Calculations on EuSrHfZrO6 in F-43m (at 2 GPa) with PBE yield a calculated band gap of 0.3 eV.

With PBEsol, we obtain for TiWRuAl2 in I4mm ([100] axis strained by +2%, remaining dimensions unchanged) a mean density of states in a window of roughly ±0.2 eV centred on E_F of 0.751 states/eV per atom and a σ (uniaxial, tension positive) of 4.780 GPa.

With PBE, we obtain for ordered CuCd0.5Zn0.5O2 in Pm a net magnetization of 0.1 Bohr magnetons per atom.

Calculations on SnAsGe2 in Pmm2 (at 2 GPa) with LDA yield a calculated band gap of 0.0 eV.

Calculations on ordered Al0.5Ga1.5O3 in R-3 with LDA yield a formation energy from the elements of -2.6 eV/atom.

With PBE, we obtain for KFeCr2O8 in C2/m a reciprocal of the direction-averaged inverse hole effective mass of 2.814 m_0 and a maximum local spin moment of 3.882 μ_B.

Calculations on LaCo5 in Cccm (-1.2% strain applied along the [010] axis) with LDA yield a longest La bond length in the first coordination shell of 3.166 Å and an average Poisson strain of 0.472 %.

With r2SCAN, we obtain for Ca4Nb2O9 in P-3m1 a density ρ of 3.844 g/cc, an average nearest-neighbor distance ⟨d_NN⟩ of 2.078 Å, a lattice parameter a of 5.659 Å, a unit cell dimension c of 7.633 Å and an average distance from the Ca site to its first coordination shell of 2.569 Å.

Calculations on Mg5SnO6 in C2/m with SevenNet-0 (machine-learned potential) yield a modulus of rigidity (Hill average) of 43.68 GPa, a Hill Young's modulus E_H of 118.3 GPa, a ν_H of 0.354, a polycrystalline longitudinal sound velocity of 6.713 km s⁻¹, an aggregate shear-wave velocity V_S of 3.194 km s⁻¹ and an elastic-constant Debye temperature T_D of 482.9 K.

Calculations on Fe2MnNiB2 in Fmm2 with PBE yield a V/N of 9 A^3/atom.

Calculations on an ultrathin sheet of tin disulfide (strained +3% along both in-plane axes) with PET-MAD-S 1.6 (machine-learned potential) (remark: without LO-TO splitting) yield a highest-frequency Γ mode without LO–TO splitting of 348 cm^-1.

Calculations on ordered AlP0.5As0.25Sb0.25 in P-42m (-1.2% strain applied along the [110] axis) with B3PW91 yield a calculated lowest direct bandgap of 1.600 eV.

With PBEsol, we obtain for L12 AuCu3 (+2% strain applied along the [001] axis) a density ρ of 12.51 g/cc, an average nearest-neighbor distance ⟨d_NN⟩ of 2.606 Å, a shortest Au–X distance (X in the first shell) of 2.606 Å, a longest Au bond length in the first coordination shell of 2.642 Å and an average Poisson strain of -0.770 %.

With MACE-MPA-0+D3(BJ) (machine-learned potential), we obtain for Li2PtH4 in I4/mmm a modulus of rigidity (Hill average) of 16.43 GPa, a Hill Young's modulus E_H of 43.12 GPa, a second-order elastic constant C11 of 99.05 GPa, a second-order elastic constant C12 of -1.66 GPa, a second-order elastic constant C13 of 16.55 GPa and a second-order elastic constant C33 of 82.78 GPa.

Calculations on Ge2HfNbO6 in P4/mmm with MACE-MPA-0 (machine-learned potential) (remark: without LO-TO splitting) yield a highest-frequency Γ mode without LO–TO splitting of 737 cm^-1.

With rigid-ion Morse (force field), we obtain for lithium orthotitanate in Cmcm (+0.5% strain applied along the [001] axis) a V/N of 10 A^3/atom.

Calculations on Sc3InAlN5 in I4mm (+2% biaxial strain in the (110) plane) with PBE yield a calculated lowest direct bandgap of 0.346 eV.

Calculations on Pb2RuTaO6 in P4/mmm with PBE (remark: doubtful: it includes the strain energy of another functional's geometry) yield a formation energy from the elements of -1.6 eV/atom.

Calculations on PbCaTi2O6 in Cmcm with LAK yield a V/N of 12 A^3/atom.

With LDA, we obtain for La3GdO6 in P3m1 a calculated band gap of 3.1 eV.

Calculations on ordered Hf0.25Ti0.75Si in Pm ((001) biaxial strain, ε = -1%) with SevenNet-0 (machine-learned potential) yield an E_strain of 2.000 meV/atom and a mean in-plane normal stress in the tension-positive convention of -2.057 GPa.

With PBEsol, we obtain for In2AlP2As in P3m1 a second-order elastic constant C33 of 130.3 GPa, a second-order elastic constant C44 of 28.65 GPa, a ν_H of 0.290, an empirically estimated Vickers hardness of 5.019 GPa, a polycrystalline longitudinal sound velocity of 5.029 km s⁻¹ and an aggregate shear-wave velocity V_S of 2.736 km s⁻¹.

Measurements on RuAl (Pm-3m) find a Poisson's ratio of 0.28 (polycrystal, experimental column of Table 8). With revPBE, we obtain for CsCl-type ruthenium aluminide a second-order elastic constant C44 of 124.5 GPa, a ν_H of 0.273, a polycrystalline longitudinal sound velocity of 6.587 km s⁻¹, an aggregate shear-wave velocity V_S of 3.682 km s⁻¹ and an elastic-constant Debye temperature T_D of 509.9 K.

Calculations on SiO2 in P42/mnm (on the lattice of GeO2) with GW (G₀W₀@PBE) yield a calculated lowest direct bandgap of 4.743 eV.

With LDA, we obtain for CuAlCl2Br2 in Cm (+1% strain applied along the [010] axis) (remark: doubtful) a reciprocal of the direction-averaged inverse hole effective mass of 2.326 m_0.

Calculations on Fe2Se3O9 in P6_3/m (+1.5% strain applied along the [0001] axis) with PBEsol (remark: not the ground state; doubtful) yield a reciprocal of the direction-averaged inverse hole effective mass of 3.319 m_0.

Calculations on PtNiSi2 in Cc with PBE yield a mean density of states in a window of roughly ±0.4 eV centred on E_F of 0.275 states/eV per atom and an energy relative to the ordered Pmc21 structure of 3.150 meV/atom.

With PBEsol, we obtain for an ultrathin sheet of HgGeCl6 a formation energy from the elements of -0.7 eV/atom.

Calculations on RuFe3Si4 in R3 ((0001) biaxial strain, ε = +1%) with PBEsol yield an E_strain of 3.167 meV/atom and a mean in-plane normal stress in the tension-positive convention of 4.533 GPa.

With PET-OMat-S (machine-learned potential), we obtain for CoPtNi6Si8 in Pm (remark: without LO-TO splitting) a highest-frequency Γ mode without LO–TO splitting of 432 cm^-1.

Calculations on Zn4HgSnS6 in P-3m1 with PET-OMat-S (machine-learned potential) (remark: without LO-TO splitting) yield a highest-frequency Γ mode without LO–TO splitting of 270 cm^-1.

With PBE, we obtain for NbSTe in P-6m2 a calculated band gap of 0.0 eV.